compound	symmetry	system	method	mean atomic volume [Å^3/atom]	measured
rhombohedral Al₂BiP	R3m, rhombohedral	(112̄0)-plane biaxial strain: +0.75%	PET-OMat-S (machine-learned potential)	27	-
MgCdSn2O4	Pm	at 8 GPa	PBE+D3(BJ)	15	-
tetragonal GeN₈PbSi₄	I4̄, tetragonal	-	GGA-PBEsol	11	-
tetragonal magnesium tantalum niobium oxide (MgTaNbO₆)	P4̄2₁m, tetragonal	[001] axis strained uniaxially by -1.6%	GGA-PBEsol	11	-
monoclinic hafnium tungsten oxide (HfWO₄)	Pc, monoclinic	(010)-plane biaxial strain: +0.8%	GGA-PBE	11	-
trigonal hafnium titanium tungsten nitride (HfTi₂W₃N₆)	P3m1, trigonal	-	r²SCAN	10	-
monoclinic As₂GaIn₃Sb₂	Cm, monoclinic	(010)-plane biaxial strain: -1.2%	LDA	29	-
Sn2CO6	C222	-	GGA-PBEsol	16	-
trigonal gallium aluminum nitride (GaAlN₂)	P3m1, trigonal	[112̄0] axis strained uniaxially by -0.75%	PET-MAD-S 1.6 (machine-learned potential)	11	-
Li2O	Pn-3m	-	GGA-PBEsol	12	Li2O (Fm-3m): volume 8.26 Å³/atom (diffraction)
cadmium gallate spinel	-	-	GGA-PBEsol	12	-
orthorhombic zirconium titanium chromium nitride (Zr₂Ti₂CrN₅)	Immm, orthorhombic	[100] axis strained uniaxially by +1.5%	GGA-PBEsol	10	-
SnGe3Te4	Pm	+2% biaxial strain in the (001) plane	rev-vdW-DF2	30	-
orthorhombic O₆Si₂Ti	C222, orthorhombic	-	GGA-PBE	16	-
tetragonal Ag-Cu-Co compound AgCuCo	I4mm, tetragonal	under 3 GPa	SevenNet-l3i5 (machine-learned potential)	14	-
tetragonal hafnia	-	-	revTPSS	11	HfO2 (P21/c): volume 11.53 Å³/atom (diffraction)